Simulation summary

Formula & Symmetry & System & Theory & Remark & Result & observed \\
\hline
monoclinic Al1 Ga3 In2 P4 Sb2 & Cm & - & r2SCAN & - & average DOS within approximately ±0.4 eV of the Fermi level 0.044 states/eV per atom; Γ-point frequency of the computational cell's topmost phonon branch 418.1 cm-1; mixing energy relative to InGa2P2Sb and InAl2P2Sb in the Cm structure 11.80 meV per atom & - \\
tetragonal Cu8 Sc2 Ti1 Zr1 & I4/mmm & - & HSEsol & - & average DOS within approximately ±0.4 eV of the Fermi level 0.249 states/eV per atom; DOS spin polarization near EF -4.48 %; maximum spin magnetic moment on a single atom 0.797 μB & - \\
hexagonal titanium(II) oxide & P-6m2 & - & LAK & - & average DOS within approximately ±0.4 eV of the Fermi level 0.068 states/eV per atom & - \\
orthorhombic ordered V3Mo1.5W0.5 & Amm2 & - & PBEsol & - & average DOS within approximately ±0.4 eV of the Fermi level 1.032 states/eV per atom; isotropic shear modulus μ (Hill approximation) 52.22 GPa; VRH Young's modulus 145.8 GPa; Γ-point frequency of the computational cell's topmost phonon branch 297.4 cm-1; mixing energy relative to V3W2 and V3Mo2 in the I4/mmm structure 1.097 meV per atom; polycrystalline Poisson's ratio ν (Hill average) 0.396 & - \\
hexagonal manganese diboride & P63/mmc & - & AM05 & - & average DOS within approximately ±0.4 eV of the Fermi level 0.623 states/eV per atom; DOS spin polarization near EF 33.97 %; maximum spin magnetic moment on a single atom 0.701 μB & MnB2 (P6/mmm): ordered moment = 2.6 μB (powder, for Mn, neutron diffraction) \\
Y6C3Se2S & C2/m & at 1.5 GPa & LDA & - & average DOS within approximately ±0.4 eV of the Fermi level 0.152 states/eV per atom & - \\
CoMn & Pm-3m & - & r2SCAN+rVV10 & - & average DOS within approximately ±0.4 eV of the Fermi level 0.725 states/eV per atom; DOS spin polarization near EF 75.02 %; maximum spin magnetic moment on a single atom 3.059 μB & - \\
rhombohedral Co2 Cu3 Ni1 Sn6 & R-3 & under 12 GPa & r2SCAN+SOC & - & average DOS within approximately ±0.4 eV of the Fermi level 0.470 states/eV per atom & - \\
tetragonal Co1 Ga4 Ge4 Ni3 & I-42m & -2.4% uniaxial strain parallel to [110] & TASK & - & average DOS within approximately ±0.4 eV of the Fermi level 0.428 states/eV per atom & - \\
tetragonal Fe1 Ir3 & P4/mmm & (110) plane strained biaxially by +3.6% & LDA (VWN) & - & average DOS within approximately ±0.4 eV of the Fermi level 1.176 states/eV per atom; maximum spin magnetic moment on a single atom 2.393 μB & - \\
LaAgPt2Al2 & Cccm & - & PBEsol+SOC & doubtful & average DOS within approximately ±0.4 eV of the Fermi level 0.559 states/eV per atom & - \\
trigonal Al9 Sc2 Zr1 & P-3m1 & - & WC & - & average DOS within approximately ±0.4 eV of the Fermi level 0.345 states/eV per atom & - \\
trigonal In3 N2 P1 & P3m1 & +3% uniaxial strain parallel to [11-20] & mBEEF & - & average DOS within approximately ±0.4 eV of the Fermi level 0.061 states/eV per atom & - \\
InRuIrSn & Imm2 & - & PBEsol & - & average DOS within approximately ±0.4 eV of the Fermi level 0.585 states/eV per atom; Γ-point frequency of the computational cell's topmost phonon branch 200.2 cm-1 & - \\
AuPt2 & C2/m & - & HSE06 & - & average DOS within approximately ±0.4 eV of the Fermi level 0.808 states/eV per atom & - \\
rhombohedral Au3 C1 & R-3m & - & HSE06 & - & average DOS within approximately ±0.4 eV of the Fermi level 0.354 states/eV per atom; Γ-point frequency of the computational cell's topmost phonon branch 572.1 cm-1 & - \\
orthorhombic Cr3 Cu1 Ir2 Zr6 & Cmmm & - & HSE06 & - & average DOS within approximately ±0.4 eV of the Fermi level 0.593 states/eV per atom; DOS spin polarization near EF -35.54 %; maximum spin magnetic moment on a single atom 3.313 μB & - \\
orthorhombic Li1 Na2 O9 & Imm2 & - & HSE06 & - & average DOS within approximately ±0.4 eV of the Fermi level 0.218 states/eV per atom; mixing energy relative to LiO3 and NaO3 in the Imm2 structure -9.251 meV per atom & - \\
tetragonal Ge1 Pd2 & P4/nmm & - & HISS & - & average DOS within approximately ±0.4 eV of the Fermi level 0.144 states/eV per atom & - \\
monoclinic Mn1 Ni2 Pt1 & C2/m & - & PBEsol & - & average DOS within approximately ±0.4 eV of the Fermi level 1.053 states/eV per atom; DOS spin polarization near EF 19.97 %; maximum spin magnetic moment on a single atom 3.300 μB & - \\
orthorhombic Ni2 Pd1 Sc6 Zn3 & Cmmm & - & optB88-vdW & - & average DOS within approximately ±0.4 eV of the Fermi level 0.747 states/eV per atom & - \\
monoclinic Al1 Ga3 N1 Sb3 & Pm & - & HSE06 & - & average DOS within approximately ±0.4 eV of the Fermi level 0.109 states/eV per atom & - \\
monoclinic Bi2 S3 Sb1 Sc6 & C2/m & -0.8% uniaxial strain parallel to [010] & r2SCAN & - & average DOS within approximately ±0.4 eV of the Fermi level 0.474 states/eV per atom; E_strain 0.455 meV per atom; uniaxial stress (tension positive) -0.862 GPa & - \\
trigonal As1 S2 Y3 & P-3m1 & - & PBEsol & - & average DOS within approximately ±0.4 eV of the Fermi level 0.365 states/eV per atom & - \\
Ta6CN5 & R32 & - & AM05 & - & average DOS within approximately ±0.4 eV of the Fermi level 0.320 states/eV per atom & - \\
tetragonal Au2 Hf1 Nb2 Ta3 & I4mm & - & LDA & - & average DOS within approximately ±0.4 eV of the Fermi level 0.862 states/eV per atom & - \\
orthorhombic Cr1 Mo1 V3 & Cmcm & - & r2SCAN-L & - & average DOS within approximately ±0.4 eV of the Fermi level 1.202 states/eV per atom; mixing energy relative to V3Cr2 and V3Mo2 in the I4/mmm structure 24.74 meV per atom & - \\
orthorhombic Cd1 Ti3 Zn2 & Cmmm & - & HSE06 & - & average DOS within approximately ±0.4 eV of the Fermi level 0.438 states/eV per atom; DOS spin polarization near EF 15.15 %; maximum spin magnetic moment on a single atom 1.006 μB & - \\
monoclinic Al1 As2 Bi1 Ga3 P1 & Pm & - & WC & - & average DOS within approximately ±0.4 eV of the Fermi level 0.036 states/eV per atom & - \\
monoclinic Co1 Cu4 Pt1 Sc6 & C2/m & - & LDA & - & average DOS within approximately ±0.4 eV of the Fermi level 0.727 states/eV per atom & - \\
trigonal C6 Nb1 Ta3 V2 & P3m1 & - & LDA & - & average DOS within approximately ±0.4 eV of the Fermi level 0.402 states/eV per atom & - \\
tetragonal Nb2 Ru3 & I4/mmm & - & r2SCAN & - & average DOS within approximately ±0.4 eV of the Fermi level 0.650 states/eV per atom; Γ-point frequency of the computational cell's topmost phonon branch 262.3 cm-1 & - \\